Computed values

According to GGA-PBEsol, AlB2-type MgB$_{2}$ (P6/mmm) (biaxial ε$_{∥}$ = -2.4%, (11$\bar{2}$0) plane) has an electronic density of states near the Fermi level (within about 0.2 eV) of 0.227 states/eV per atom, a ⟨v$_{F}$⟩ of 8.588 10⁵ m/s, a direction-averaged Drude plasma frequency of 7.348 eV, a (ρλ)_avg over directions of 8.524 10⁻¹⁶ Ω m², an E$_{strained}$ − E$_{unstrained}$ of 13.56 meV per atom and an average in-plane normal stress (+ tensile, − compressive) of -10.16 GPa. Measurements on unstrained MgB2 (P6/mmm) find a plasma energy of 6.3 eV (in the basal plane, 295 K, ellipsometry and reflectivity).
At the GGA-PBEsol level, δ-AuSn (P63/mmc) shows an electronic density of states near the Fermi level (within about 0.2 eV) of 0.326 states/eV per atom, a ⟨v$_{F}$⟩ of 11.49 10⁵ m/s, a direction-averaged Drude plasma frequency of 7.354 eV, an intraband plasma frequency ω$_{p}$ (E ∥ ab) of 7.592 eV, a free-carrier plasma energy in the c direction of 6.853 eV and a (ρλ)_avg over directions of 10.93 10⁻¹⁶ Ω m².
According to GGA-PBEsol, tetragonal LaC$_{2}$ (I4/mmm) (biaxial ε$_{∥}$ = +1.2%, (001) plane) has an electronic density of states near the Fermi level (within about 0.2 eV) of 0.342 states/eV per atom, a ⟨v$_{F}$⟩ of 7.255 10⁵ m/s, a direction-averaged Drude plasma frequency of 5.706 eV, an intraband plasma frequency ω$_{p}$ (E ∥ ab) of 5.231 eV, a free-carrier plasma energy in the c direction of 6.553 eV and a (ρλ)_avg over directions of 12.32 10⁻¹⁶ Ω m².
At the WC level, AgCuGe$_{2}$ (P$\bar{3}$m1) (same cell size and shape as AgCuSn$_{2}$) shows an electronic density of states near the Fermi level (within about 0.2 eV) of 0.395 states/eV per atom and a ⟨v$_{F}$⟩ of 8.158 10⁵ m/s.
According to r²SCAN, B2 PdCu (-2% axial strain in the [110] direction) (remark: doubtful) has an electronic density of states near the Fermi level (within about 0.2 eV) of 0.581 states/eV per atom.
At the GGA-PBE level, AuCu$_{2}$In (P$\bar{3}$m1) shows an electronic density of states near the Fermi level (within about 0.2 eV) of 0.320 states/eV per atom and a ⟨v$_{F}$⟩ of 9.192 10⁵ m/s.
According to DFT-LDA, rock-salt ScN (pressurized to 1.5 GPa) has an electronic density of states near the Fermi level (within about 0.2 eV) of 0.034 states/eV per atom.
At the r²SCAN level, CsHgBr$_{3}$ (Pm$\bar{3}$m) (same cell size and shape as CsCdBr$_{3}$) (remark: doubtful) shows an electronic density of states near the Fermi level (within about 0.2 eV) of 0.104 states/eV per atom.